Computed values

Crystal & Symmetry & Case & Functional & Result & lab value \\
\hline
monoclinic Na$_{2}$Li$_{2}$Zn$_{2}$SeS$_{3}$ & Cm & - & GW (G₀W₀@PBE) & computed electronic band gap 2.9 eV & - \\
tetragonal CdSiAs$_{2}$ & P$\bar{4}$m2 & - & DFT (PBEsol) & heat of formation 0.0 eV per atom & CdSiAs2 (I-42d): formation enthalpy -74.5 kJ/mol \\
orthorhombic WRuAg$_{2}$ & Amm2 & - & hybrid DFT (HSE06) & electronic density of states near the Fermi level (within about 0.2 eV) 0.390 states/eV per atom & - \\
KNi2Se2 & I4/mmm & at 12 GPa & mBEEF & atomic volume 17 Å3/atom & KNi2Se2 (I4/mmm) at ambient pressure: volume 20.49 Å³/atom (diffraction) \\
orthorhombic YCo$_{2}$GeAs & Fmm2 & - & hybrid DFT (HSE06) & electronic density of states near the Fermi level (within about 0.4 eV) 0.332 states/eV per atom; spin polarisation near the Fermi level -11.31 %; max. atomic spin moment m$_{s}$ 1.128 Bohr magnetons & - \\
rhombohedral CrMo$_{3}$Ru$_{2}$ & R$\bar{3}$m & - & DFT (PBEsol) & B$_{0}$ 267 GPa & - \\
hexagonal Ti$_{4}$C$_{2}$AsP & P$\bar{6}$m2 & - & DFT (PBEsol) & min. optical phonon freq. at Γ (imag. as negative) 135.2 cm^-1; basal-plane resistivity due to electron-phonon scattering at 300 K 48.45 uOhm cm; e-ph resistivity at 300 K (I ∥ c) 29.87 uOhm cm; EPC constant λ 0.582; electronic mean free path ℓ at 300 K 3.600 nm & - \\
tetragonal Tl$_{2}$CdSnTe$_{4}$ & I$\bar{4}$2m & - & hybrid DFT (HSE06) & computed smallest valence-to-conduction band gap at the same k-point 0.501 eV & - \\